Calculated properties

- CN2OSe2 [P212121], at 4 GPa: vdW-DF3-opt1 theoretical min. direct gap 0.828 eV
- InSbTe<sub>2</sub> [P4/mmm, no. 123]: r²SCAN (remark: doubtful: the k-mesh, or the interpolation on it, may be too coarse) G<sub>VRH</sub> 16.88 GPa, VRH-averaged elastic modulus E 45.43 GPa, C11 64.78 GPa, C13 29.74 GPa, C33 91.03 GPa
- PbPd<sub>5</sub>Ge [P4/mmm, no. 123]: r²SCAN density of states within about 0.2 eV of the Fermi energy 0.147 states/eV per atom, G<sub>VRH</sub> 53.32 GPa, VRH-averaged elastic modulus E 143.0 GPa, C11 204.3 GPa, C12 140.4 GPa, C13 112.6 GPa
- CsIH<sub>6</sub> [R-3m, no. 166]: HSE theoretical band gap 1.36 eV
- silicon dioxide [Ama2, no. 40], pressurized to 12 GPa: non-SCC DFTB (tight binding) V/N 10.6 Å^3/atom [observed: SiO2 (P3121) at ambient pressure: volume 12.62 Å³/atom (diffraction)]
- ZnCdK<sub>2</sub>F<sub>6</sub> [Fm-3m, no. 225], at the lattice parameters of Rb<sub>2</sub>CdZnF<sub>6</sub>: GGA-PBEsol G<sub>VRH</sub> 24.20 GPa, VRH-averaged elastic modulus E 64.35 GPa, C11 114.0 GPa, C12 37.36 GPa, C44 17.62 GPa
- Cs2PbTe2 [Ibam], +1.2% biaxial strain in the (001) plane: HSE theoretical min. direct gap 2.099 eV, energy relative to the unstrained structure 1.081 meV atom⁻¹, avg. in-plane stress (+ = tension) 0.277 GPa
- C18H15IF3NO [P1]: r2SCAN+D3(BJ) (remark: doubtful) electron band mass 2.32 m_0
- MoSn<sub>3</sub>Se<sub>2</sub>Te<sub>6</sub> [P3m1, no. 156]: r2SCAN+rVV10 theoretical band gap 0.00 eV
- W<sub>2</sub>Hf<sub>2</sub>C<sub>3</sub> [C2/m, no. 12], at the lattice parameters of Hf<sub>2</sub>Ta<sub>2</sub>C<sub>3</sub>: SG4 density of states within about 0.2 eV of the Fermi energy 0.408 states/eV per atom
- Al<sub>4</sub>Co<sub>8</sub>Nb<sub>3</sub>Hf [Pm-3m, no. 221]: GGA-PBEsol ΔE<sub>f</sub> -0.48 eV/atom
- Al<sub>4</sub>CuNiMo<sub>2</sub> [Amm2, no. 38]: GGA-PBEsol V/N 13.6 Å^3/atom
- FeMn [P-3m1, no. 164]: HSE density of states within about 0.2 eV of the Fermi energy 0.652 states/eV per atom
- Co<sub>6</sub>BGe<sub>2</sub> [P-62m, no. 189]: vdW-DF-cx density of states within about 0.2 eV of the Fermi energy 1.102 states/eV per atom, degree of spin polarisation around E<sub>F</sub> -46.18 %, maximum spin magnetic moment on a single atom 0.976 μB
- WRuO<sub>5</sub> [Amm2, no. 38], under biaxial strain of +1.5% in the (100) plane: LAK density of states within about 0.2 eV of the Fermi energy 0.227 states/eV per atom
- iridium monosilicide [Pmmn, no. 59]: r²SCAN ΔE<sub>f</sub> -0.57 eV/atom [observed: IrSi (Pnma): formation enthalpy -128 kJ/mol, or -0.661 eV/atom (298 K)]